Computed values

## Zr$_{8}$Y (P6/mmm)
MACE-MPA-0 (machine-learned potential) results
heat of formation: 0.05 eV per atom

## SrZrIrAl (F-43m)
HSEsol results
electron band mass: 0.26 mₑ

## zirconium orthogermanate (Cmmm)
PBEsol results
electron band mass: 0.37 mₑ

## CoRuAcO$_{6}$ (P$\bar{3}$1m)
PET-OMat-S (machine-learned potential) results
B$_{0}$: 106 GPa

## silver aluminum ditelluride (Amm2)
PBEsol results
Debye characteristic temperature from elastic data: 164.6 K

## silicon(IV) bromide (C2/c)
HSE06+BSE results
median optical transition energy: 8.598 eV

## Cr$_{5}$Ta$_{4}$Ti (P4/mmm)
r2SCAN results
density ρ: 11.82 g cm⁻³
mean nearest-neighbour distance: 2.658 Å
lattice constant a: 3.076 Å
c: 15.32 Å
mean bond length between the Cr site and its 8 nearest neighbours: 2.660 Å

## C$_{4}$H$_{7}$I$_{2}$NSe$_{2}$ (Cc)
PBEsol results
heat of formation: -0.11 eV per atom

## CaGeTe$_{2}$ (Fd$\bar{3}$m)
PBEsol results
median optical transition energy: 3.160 eV

## Mn$_{2}$La$_{2}$CSi$_{2}$ (C2/m)
PBEsol results
heat of formation: -0.57 eV per atom

## B2 TiAl (Pm-3m)
PBEsol+DMFT results
calculated electronic band gap: 0.00 eV
experiment: TiAl (P4/mmm): band gap 0 eV (metallic, no gap)

## ZrCu (Cm), -3% strain applied along the [001] axis
SevenNet-l3i5 (machine-learned potential) results
average volume per atom: 17.6 A^3/atom